Computed values

| Formula | Space group | Case | Method | Remark | Result | lab value |
|---|---|---|---|---|---|---|
| Cs2Ag3I7 | Pm | gap: HSE06, wavelength: 589, thickness: 500 | an independent-particle absorption spectrum with spin-orbit coupling (r2SCAN, with HSE06's shift) | - | calculated optical absorption edge minus bandgap (with SOC) 0.17 eV; refractive index at 589 nm including spin-orbit coupling 3.42; birefringence at 589 nm with SOC 3.236 | - |
| sulvanite-type copper tantalum sulfide | - | - | r2SCAN+rVV10 | - | formation energy -0.69 eV per atom | - |
| hexagonal Re2Y2I | P6_3/mmc | - | r2SCAN+rVV10 | - | crystal density 8.66 g/cm3; atomization energy per atom 5.77 eV per atom; density of states at the Fermi energy 0.345 per eV per atom | - |
| rhombohedral Zn9Mo | R-3m | - | a learned potential, quasi-harmonic to first order, on a structure that the potential relaxed and DFT didn't | - | direction-averaged linear CTE at room temperature (MLIP) 18.1 ×10⁻⁶ K⁻¹; Grüneisen parameter γ at room temperature (MLIP) 1.96; αV KT (300 K, ML potential) 5.33 MPa/K; MLIP-predicted coefficient of thermal expansion αa at room temperature 17.8 ×10⁻⁶ K⁻¹; b-axis CTE at room temperature (ML potential) 17.8 ×10⁻⁶ K⁻¹; thermal expansion coefficient along the c axis at room temperature from a machine-learned potential 18.8 ×10⁻⁶ K⁻¹ | - |
| orthorhombic Zr3CON | Imm2 | - | DFT (PBE) | - | cell volume per atom 12.5 Å³/atom | - |
| orthorhombic OsRuGe2Si | Pbcn | - | r2SCAN+rVV10 | - | frequency of the lowest-lying optic mode at the zone centre 75 1/cm; ω_max(Γ) with LO–TO splitting 471 1/cm; average frequency of the IR-active modes 101 1/cm | - |
| tetragonal SnGa8Cs3 | I-4m2 | - | DFT (PBEsol) | - | intrinsic coherence length ξ0 84 nm; λ × mean-squared phonon energy 105 meV²; relative spread of the superconducting gap Δk across the Fermi surface 26 %; defect-free London length λL 97 nm; logarithmic average phonon frequency ω_log 7.7 meV | - |
| Rb2AuSb | Cmcm | - | r2SCAN+rVV10 | - | cell volume per atom 36.5 Å³/atom | - |
| TlP2ON3 | Ima2 | - | r2SCAN meta-GGA | - | formation energy -0.82 eV per atom | - |
| La2MgZrO6 | R-3 | - | r2SCAN meta-GGA | - | formation energy -3.58 eV per atom | - |
| Ba2BeTiO5 | Imm2 | - | r2SCAN meta-GGA | - | formation energy -3.10 eV per atom | - |
| CuBi | Pmma | - | vdW-DF-cx | - | net spin moment 0.00 μB/atom | - |
| orthorhombic AuRb2CsO2 | Pnnm | - | r2SCAN meta-GGA | - | crystal density 5.52 g/cm3; decomposition energy (negative if stable) 20 meV/atom; atomization energy per atom 2.99 eV per atom | - |
| tetragonal Cd7Se6Br2 | P-4m2 | - | r2SCAN+D4 | - | net spin moment 0.00 μB/atom | - |
| AlOI | Pmmn | - | rev-vdW-DF2 | - | cell volume per atom 19.3 Å³/atom | - |
| cubic Zn4SBr6 | F-43m | - | HSE06 hybrid DFT | - | calculated bandgap energy 4.26 eV | - |
| tetragonal Ir2LaSi2 | I4/mmm | - | r2SCAN meta-GGA | - | cell volume per atom 17.7 Å³/atom | volume 17.18 Å³/atom (diffraction) |
| BiTaO4 | Pnna | - | HSE06 hybrid DFT | - | calculated smallest direct gap 4.49 eV; calculated Eg^SOC 4.18 eV | BiTaO4 (P-1): band gap 3.06 eV (powder, UV-vis diffuse reflectance) |
| GdMnNiB6 | Imm2 | - | r2SCAN meta-GGA | - | calculated bandgap energy 0.00 eV | - |
| orthorhombic BeSb2 | C222_1 | - | r2SCAN meta-GGA | - | cell volume per atom 28.4 Å³/atom | - |
| Sc3PdC4 | Immm | - | r2SCAN, from the optical spectrum | - | conduction-electron plasma energy 2.89 eV | - |
| cubic AlBeIrLi | F-43m | - | r2SCAN meta-GGA | - | cell volume per atom 12.1 Å³/atom | - |
| tetragonal InLi2BTe4 | I-4 | - | HSE06 hybrid DFT | - | calculated smallest direct gap 2.65 eV | - |
| orthorhombic WTiB4 | Immm | - | r2SCAN meta-GGA | - | net spin moment 0.00 μB/atom | - |
| RbSnCl3 | Cmcm | - | r2SCAN+rVV10 with independent particles and HSE06's gap, where absorption reaches 1 per μm | by direct transitions alone, 0.27 eV above the indirect gap | photon energy at which the absorption coefficient reaches 1 μm⁻¹ 3.36 eV | - |
| rhombohedral TaHfCN | R3m | - | r2SCAN meta-GGA | - | net spin moment 0.00 μB/atom | - |
| monoclinic ErTlP2Se6 | P2_1 | - | HSE06 hybrid DFT | 4f levels left out | calculated smallest direct gap 2.33 eV | - |
| ZnSe6 | C2 | - | r2SCAN+rVV10 | - | rate of energy dissipation of a hot electron by POP scattering 0.246 eV/ps; hot-electron polar optical phonon emission time 43.8 fs; me* (hot electrons) 0.398 m0; hot-hole cooling rate due to polar phonons 0.381 eV/ps; inverse POP emission rate of hot holes 28.7 fs; hot-hole effective mass mh* 0.732 m0 | - |
| hexagonal AgY2Si3 | P-6m2 | - | the learned potential PET-MAD, at its own relaxed structure and not DFT's | - | V0 (MLIP-relaxed structure) 19.98 Å³/atom; ML-potential energy of formation for structures optimised with the same potential -0.590 eV per atom; ΔE_MLIP vs. competing phases (all phases MLIP-relaxed) 63 meV/atom | - |
| Dion–Jacobson layered perovskite Nb3Ba2CsO10 | - | - | r2SCAN, averaged at 300 K | - | mean hole effective mass mh* 1.97 m0 | - |
| monoclinic Cd2Ba2SbAs2 | C2/m | - | r2SCAN+rVV10 | - | net spin moment 0.00 μB/atom | - |
| NaPd2H2 | I4/mmm | - | r2SCAN meta-GGA | - | cell volume per atom 10.9 Å³/atom | - |